DFT results

We ran PBEsol on Ta2Nb2Co4Si3Ge in I-42m and found that its volume is 15 Å³/atom.
We ran TM on Ga3 Y1 in #221 and found that its formation energy is -0.6 eV/atom.
We ran r²SCAN on Pt2 V1 in #139 and found that its volume is 15 Å³/atom. Experiment gives Pt2 V1 (Immm) a volume of 14.39 Å³/atom (diffraction).
We ran r²SCAN on FrKBr2 in R-3m and found that its calculated band gap is 4.5 eV.
When S2 Se2 Sn1 W1 in #8 is calculated with r2SCAN+rVV10, the density is 6.385 g/cm³, the mean distance to the nearest neighbour is 2.486 Å, the lattice constant a is 12.64 Å, the lattice constant b is 3.380 Å, the lattice constant c is 6.455 Å and the β of the conventional cell is 98.24 °.
When Bi2 Mg1 O6 in #162 is calculated with r2SCAN+D3(BJ)-ATM, the formation energy is -1.3 eV/atom.
When Ti6AgSb2 in P-62m is calculated with optB86b-vdW, the volume is 18 Å³/atom.
When Cu3 Ti2 in #12 is calculated with PBEsol, the density of states within about 0.2 eV of the Fermi level is 0.752 states/eV per atom, the shear modulus (Hill average) is 48.89 GPa, the Young's modulus (Hill average) is 132.0 GPa, the Poisson's ratio (Hill average) is 0.350, the longitudinal speed of sound in a polycrystal is 5.460 km/s and the transverse speed of sound in a polycrystal is 2.624 km/s.
When sodium selenide in #43 is calculated with PET-OMat-S (machine-learned potential), the lowest optical phonon at the zone centre (negative if imaginary) is 20.90 cm⁻¹.
When Ge3 Si1 in #160 ((0001) plane strained biaxially by -1%) is calculated with r²SCAN, the lattice constant a is 3.926 Å, the lattice constant c is 19.49 Å, the density is 4.712 g/cm³, the mean distance to the nearest neighbour is 2.404 Å, the shortest distance from Si to its first shell of neighbours is 2.396 Å and the longest distance from Si to its first shell of neighbours is 2.400 Å.
We ran PBEsol on Cs1 F2 K1 in #166 (constrained to the RbKF₂ lattice) and found that its static dielectric constant is 7.
We ran PBEsol on Mg1 S1 Te3 Zn3 in #38 and found that its mean electron effective mass is 0.10 m_e.
When Y2LiSi2 in P4/mbm is calculated with HSE06, the volume is 21 Å³/atom.
When Sb1 Sn1 Ti2 Zr2 in #107 (constrained to the Zr₂Ti₂BiSb lattice) is calculated with r²SCAN, the lowest optical phonon at the zone centre (negative if imaginary) is 88.61 cm⁻¹.
We ran LDA on Ni1 V4 in #12 ((001) plane strained biaxially by -3%) and found that its density of states within about 0.2 eV of the Fermi level is 1.301 states/eV per atom.
We ran LDA on Ag2 Te4 W1 in #121 and found that its volume is 29 Å³/atom.
We ran r²SCAN on TiCoPtGa in I-4m2 (at 8 GPa) and found that its change in volume is -3.485 %.
When palmierite-type barium orthovanadate (at 12 GPa) is calculated with MACE-MPA-0 (machine-learned potential), the volume is 15 Å³/atom. In experiments on Ba3V2O8 (R-3m) at ambient pressure, the volume is 15.70 Å³/atom (diffraction).
When InGa3Al2P6 in P3m1 is calculated with PBEsol, the transverse speed of sound in a polycrystal is 3.480 km/s and the elastic Debye temperature is 417.4 K.
When Mo2Ru3 in I4/mmm (on the lattice of V2Ru3) is calculated with PBEsol, the density of states within about 0.2 eV of the Fermi level is 1.204 states/eV per atom, the Drude plasma energy (mean over directions) is 4.755 eV, the Drude plasma energy (in the basal plane) is 5.304 eV, the Drude plasma energy (along c) is 3.401 eV, the resistivity times mean free path, ρλ (mean over directions) is 7.758 10⁻¹⁶ Ω m² and the resistivity times mean free path, ρλ (in the basal plane) is 6.304 10⁻¹⁶ Ω m².
When Cd1 S2 Se1 Zn2 in #21 is calculated with r²SCAN, the volume is 20 Å³/atom.
When MgSc3Mn2 in P4/mmm is calculated with HSE06 (remark: doubtful: it relaxed to a cell whose proportions differ from the given one's by over 8%), the density of states within about 0.2 eV of the Fermi level is 0.656 states/eV per atom, the spin polarisation near the Fermi level is -3.49 %, the shear modulus (Hill average) is 40.63 GPa, the Young's modulus (Hill average) is 98.75 GPa, the elastic constant C11 is 92.50 GPa and the elastic constant C12 is 38.49 GPa.
We ran r²SCAN on Ni2 Rh1 Sc1 in #123 and found that its net magnetic moment is 0.3 μB/atom.
We ran PBEsol on Al1 H1 Sn1 Sr1 in #156 and found that its calculated smallest direct gap is 1.221 eV.
We ran SevenNet-0 (machine-learned potential) on Bi1 Na1 O6 Sc2 in #146 (at 4 GPa) and found that its volume is 13 Å³/atom.
When KVBr6 in C2/m is calculated with r²SCAN, the density is 3.522 g/cm³, the mean distance to the nearest neighbour is 2.560 Å, the lattice constant a is 10.19 Å, the lattice constant b is 7.473 Å, the lattice constant c is 8.543 Å and the β of the conventional cell is 124.4 °.
We ran PBEsol on Ga1 In2 Sb3 in #156 and found that its bulk modulus is 45 GPa.
We ran r²SCAN on TiCuAl4 in P3m1 and found that its resistivity from phonons at 300 K (in the basal plane) is 27.78 μΩ cm, its resistivity from phonons at 300 K (along c) is 88.28 μΩ cm, its electron-phonon coupling constant λ is 1.054 and its electrons' mean free path at 300 K is 3.690 nm.
We ran PBEsol on In1 Na3 O6 Tl2 in #12 and found that its lowest optical phonon at the zone centre (negative if imaginary) is 74.06 cm⁻¹.
We ran r²SCAN on Sr2AuO2Br in R-3m and found that its volume is 23 Å³/atom.
When silicon carbide in #156 (ε_[112̄0] = -1.5%, uniaxial) is calculated with r²SCAN (remark: without LO-TO splitting), the highest zone-center phonon frequency is 950 cm-1. Experiment gives unstrained SiC (3-layer polytype, F-43m) a highest zone-centre phonon of 795 cm⁻¹ (Raman).
When CsK2Na2H5 in C2/m is calculated with LDA, the mean electron effective mass is 0.58 m_e.